AgCuS (space group Cmcm), +2.25% biaxial strain in the (100) plane | PBEsol | calculated band gap: 0.00 eV; vs lab value: unstrained AgCuS (room-temperature orthorhombic (beta), Cmc21): band gap 0.9 eV (optical diffuse reflectance)
trigonal WMoS3Se (space group P3m1), -4.5% biaxial strain in the (0001) plane | PBE+D3(BJ) | calculated band gap: 0.87 eV
tetragonal NaAgSc2Te4 (space group P4/mmm) | AM05 | electronic DOS in a window of about ±0.2 eV centered on the Fermi energy: 0.265 states/eV per atom
trigonal GaAl2AsSb2 (space group P3m1) | LDA | incompressibility: 61 GPa
monoclinic WMoS2Se2 (space group Pm), -0.5% biaxial strain in the (001) plane | HSE06@PBE | calculated band gap: 1.20 eV; vs lab value: WMoS2Se2 (alloy, P63/mmc): optical gap 1.74 eV (nanostructure, UV-Vis absorbance)
Nb4CAs3 (space group P3m1) | r2SCAN | cell volume per atom: 16.1 A^3/atom
cubic Li2InPb (space group Fm-3m) | r2SCAN (remark: doubtful: the k-mesh, or the interpolation on it, may be too coarse) | electronic DOS in a window of about ±0.2 eV centered on the Fermi energy: 0.289 states/eV per atom | Fermi velocity averaged over the Fermi surface: 12.51 10⁵ m/s
cubic Sn3As4 (space group I-43d) | LAK (remark: doubtful: it includes the strain energy of another functional's geometry) | energy difference ΔE with respect to the P63/m phase: -55.02 meV atom⁻¹
monoclinic Al6PAs3Sb2 (space group Cm), at 4 GPa | PBE | cell volume per atom: 23.7 A^3/atom
Ruddlesden–Popper Sr3Ir2O7 (space group Ccce) | r2SCAN (remark: doubtful) | electronic DOS in a window of about ±0.4 eV centered on the Fermi energy: 0.514 states/eV per atom
orthorhombic Be3CuO4 (space group Amm2) | r2SCAN | magnetic moment per atom: 0.13 μ_B/atom
rhombohedral Ge2Si3C3Sn2 (space group R3m) | MACE-MPA-0 (machine-learned potential) | E_form: 0.43 eV/atom
tetragonal CsRe2P2 (space group I4/mmm) | LDA | cell volume per atom: 21.5 A^3/atom
trigonal Ga4TeSe2S (space group P3m1) | PBE+D3(BJ) | lowest Γ-point phonon frequency excluding acoustic modes (imaginary reported as negative): 15.72 cm-1
monoclinic ScNbO4 (space group P2_1) | PBEsol (remark: doubtful) | harmonic mean of the directional hole effective masses: 2.887 m_0
tetragonal CdSnO2 (space group P4/nmm), at 1 GPa | rVV10 | cell volume per atom: 16.6 A^3/atom